HSE run on SrPdO3 (C2/m) finished: computed smallest direct gap = 3.440 eV
r2SCAN+rVV10 run on V2B3 (Cmcm) finished: volume = 8.2 Å³ per atom [experimental value: volume = 8.41 Å³/atom (diffraction)]